DFT results

When NaGdO2 (space group I41/amd) is calculated with PBEsol+U, the largest spin moment on one atom is 6.849 μB.
In the lab, unstrained NaF (Fm-3m) shows a band gap of 11.5 eV (approximate). We ran PBE on B1 sodium fluoride (under +4.5% shear between [001] and [110]) and found that its theoretical band gap is 6.0 eV.
When HfVRe (space group Imma) (+1% uniaxial deformation along [100]) is calculated with PBEsol, the volume is 16 Å³ per atom.
We ran MACE-MPA-0 (machine-learned potential) on Sc3GaO6 (space group R3) (+1.2% uniaxial deformation along [1-100]) and found that its energy relative to the unstrained cell is 1.032 meV/atom and its uniaxial stress, positive in tension is 2.394 GPa.
We ran AM05 on K2AuFeH6 (space group P4/mmm) and found that its magnetic moment is 0.2 μB per atom.
When Cu5In (space group P-6m2) is calculated with r²SCAN, the density of states within about 0.2 eV of the Fermi level is 0.258 states/eV per atom.
We ran HSE06@PBE on ordered Mg0.5Zn0.5SnO3 (space group R3) (+2.4% biaxial strain parallel to (0001)) and found that its theoretical smallest direct gap is 3.570 eV.
When ordered Mg0.5Zn0.5O (space group P4/mmm) (uniaxial strain ∥ [100]: +2%, transverse dimensions constant) is calculated with rigid-ion Morse (force field), the energy relative to the unstrained cell is 3.572 meV/atom and the uniaxial stress, positive in tension is 6.010 GPa.
We ran AM05 on ordered Ta0.5Nb0.5C (space group P-6m2) (+2.25% biaxial strain parallel to (10-10)) and found that its theoretical band gap is 0.0 eV.
We ran PET-OMat-S (machine-learned potential) on ordered Zr0.5Hf0.5O2 (space group P-4m2) (+2% biaxial strain parallel to (001)) and found that its volume is 12 Å³ per atom.
We ran SevenNet-l3i5 (machine-learned potential) on InAl2P2As (space group P3m1) (+3.38% shear strain between [1-100] and [11-20]) and found that its energy relative to the unstrained cell is 2.981 meV/atom and its shear stress is 1.213 GPa.
In the lab, CuO (C2/c) shows a shear modulus of 47 GPa (polycrystal, measured elastic data extrapolated to full density) and a Young's modulus of 125 GPa (polycrystal, measured elastic data extrapolated to full density). When zinc-blende copper(II) oxide is calculated with PBEsol, the density of states within about 0.2 eV of the Fermi level is 1.155 states/eV per atom, the mean Fermi velocity is 2.812 10⁵ m/s, the shear modulus (Hill average) is 16.94 GPa, the Young's modulus (Hill average) is 49.07 GPa and the energy relative to the P42/mmc structure is 162.4 meV/atom.